At the HSE level, A15 trivanadium silicide (space group Pm-3n) (+1% uniaxial strain along [110]) shows a computed bandgap energy of 0.00 eV. In experiments on unstrained V3Si (Pm-3n), the band gap is 0 eV (a metal, no gap).
At the r2SCAN0 level, C11H24Cl6Ga2Te2 (space group P-1) shows a computed bandgap energy of 6.01 eV.
At the HSE level, Pd2Rh2Cu (space group Cmcm) (on the lattice of Ni2Pd2Cu) shows a computed bandgap energy of 0.00 eV.
At the HSEsol level, ordered Sn0.125Ge0.875 (space group P-4m2) shows a computed bandgap energy of 0.22 eV. In experiments on Sn0.125Ge0.875 (alloy, Fd-3m), the band gap is 0.49 eV (film, 4 K, photoluminescence peak).
At the rev-vdW-DF2 level, Sn8TeSe7 (space group Cm) (on the lattice of Sn8TeS7) shows a computed bandgap energy of 0.19 eV.
According to r2SCAN+rVV10, BTe (space group Fmm2) (+1.12% shear strain between [010] and [100]) has a computed bandgap energy of 1.50 eV.
At the HSE level, MoAu2 (space group Immm) (on the lattice of MoPd2) shows a computed bandgap energy of 0.00 eV.
At the rSCAN level, Mg4Au3In (space group P4/mmm) shows a computed bandgap energy of 0.00 eV.
At the PBEsol+DMFT level, Mn4Co8SnPb3 (space group Pm-3m) (+1.6% uniaxial strain along [001], other dimensions held) shows a computed bandgap energy of 0.00 eV.
At the LDA level, SrPb2As2 (space group P-3m1) (on the lattice of SrCa2As2) shows a computed bandgap energy of 0.00 eV.
According to CAM-B3LYP, YTa7O19 (space group P-6c2) (+1.5% biaxial strain in the (0001) plane) has a computed bandgap energy of 7.87 eV.
At the LDA (VWN) level, TaPtS4 (space group P2/m) (at 2 GPa) shows a computed bandgap energy of 0.00 eV.
According to HSE12, Pt2NiPdSe8 (space group P-1) (on the lattice of Pt2NiPdS8) has a computed bandgap energy of 0.00 eV.
At the HSE level, CuInBr4 (space group I-4) (remark: doubtful: two programs disagree under PBEsol) shows a computed bandgap energy of 2.87 eV.
According to HSE, In5AlP4Sb2 (space group Cm) (+0.5% uniaxial strain along [010]) has a computed bandgap energy of 0.47 eV.
According to r²SCAN, Re3Ru (space group Imm2) (-1.2% uniaxial strain along [001]) has a computed bandgap energy of 0.00 eV.